When a (11-20) slab of As₂BeGe (#160) (5.7 Å thick film) is calculated with PBEsol, the N(E) within ~0.2 eV of EF is 0.278 states/eV per atom. When AsGaHfNi₂ (#107) is calculated with PBEsol, the calculated energy gap is 0.00 eV. When a (11-20) slab of BCSc (#194) (4.4 Å thick film) is calculated with r²SCAN, the work function φ is 3.31 eV. We ran PBEsol on neutral aluminum on the gallium site (AlGa) in Al₂GaO₆Sc (#146) (40-atom simulation cell) and found that its average outward breathing displacement of the defect's nearest neighbours is -0.057 Å and its largest host-atom relaxation distance is 0.069 Å. When a neutral cobalt vacancy (VCo) in CoGe₂Ni (#31) (32-atom supercell, referenced to the pure elements) is calculated with PBE, the ΔEf is 1.02 eV. We ran LDA on a 2D slab of SSe₃Sn₃Te₂ (remark: doubtful) and found that its EA is 5.57 eV. When a 2D slab of BrPZn₂ (#156) (1 monolayer) is calculated with PBEsol+D3(BJ), the calculated energy gap is 0.62 eV. When platinum replacing nickel (PtNi) in CoNiSi₄ (#123) (1-in-4 replacement) is calculated with PBE+rVV10L, the N(E) within ~0.4 eV of EF is 0.199 states/eV per atom. We ran PBEsol on a neutral Sc vacancy (site 2 of 3) in Sc5AlN6 (P2/m) (24-atom cell) (remark: doubtful: the moment doesn't fit the electron count, so bands are partly filled on this k-mesh) and found that its calculated widest DOS gap near the Fermi level EF is 0.639 eV and its calculated E_gap (HOMO-LUMO) is 0.000 eV. We ran r²SCAN on BGa₂P₃ (#6) (remark: doubtful: it includes the strain energy of another functional's geometry) and found that its formation energy per atom is -0.30 eV atom⁻¹. When arsenic replacing silicon (AsSi) (site 5 of 9) in GeSi₉ (#160) (1-in-36 replacement) is calculated with LDA, the calculated E_gap (HOMO-LUMO) is 0.000 eV. When H₆HgNa₂Zn (#225) is calculated with PBE, the formation energy per atom is 0.10 eV atom⁻¹. When a 2D slab of BiS₃Sb (#12) (1 monolayer) is calculated with PBE+D3(BJ), the formation energy per atom is -0.36 eV atom⁻¹. We ran PBEsol on indium replacing silicon (InSi) in carborundum (#160) (+2% biaxial strain in the (111) plane, 1/16 doping) (remark: doubtful) and found that its net μ_spin per cell is 0.280 μB and its highest spin magnetic moment among all atomic sites is 0.042 μB. We ran PBE on a (001) slab of calcium molybdenum oxide (#88) (11.1 Å thick film) and found that its calculated smallest direct gap is 3.352 eV. When bulk CaMoO4 (I41/a) is measured, the band gap is 4.76 eV (single crystal, optical absorption edge). We ran PBE on a (11-20) slab of CoCu (#187) (7.5 Å thick film) and found that its net spin moment is 0.83 μB/atom. When the (110) surface of Li4SrN2 (I41/amd) (4.0 Å film) is calculated with PBEsol, the work function φ is 2.92 eV. When neutral cobalt on the silver site (CoAg) in AgAl₂Co (#123) (-2.4% biaxial strain in the (001) plane of the ordered structure, 32-atom supercell, referenced to the pure elements) is calculated with revPBE (remark: doubtful: it includes the strain energy of another functional's geometry), the ΔEf is -0.54 eV. When GeSn (#11) is calculated with PBE, the N(E) within ~0.4 eV of EF is 0.102 states/eV per atom. When titanium replacing indium (TiIn) in InN₂Sc (#166) (biaxial ε∥ = +1.6% in (0001) ({111} in cubic indices), 14.3% Ti) is calculated with r²SCAN (remark: doubtful), the net μ_spin per cell is 1 μB and the highest spin magnetic moment among all atomic sites is 0.534 μB. We ran MACE-MPA-0 (machine-learned potential) on Fe₂Ga₄Ge₄MoW (#121) and found that its Γ-point frequency of the computational cell's topmost phonon branch is 237.2 cm⁻¹. When the (100) surface of Ga3As2Sb (Imm2) (8.3 Å film) is calculated with PBE0@PBE, the EA is 3.35 eV. We ran HSE06@PBE on a (010) slab of wolframite-type zinc tungsten oxide (17.5 Å thick film) and found that its calculated energy gap is 4.75 eV. When GaN₂OP (#8) is calculated with MACE-MPA-0 (machine-learned potential), the cell volume per atom is 12.2 Å3/atom.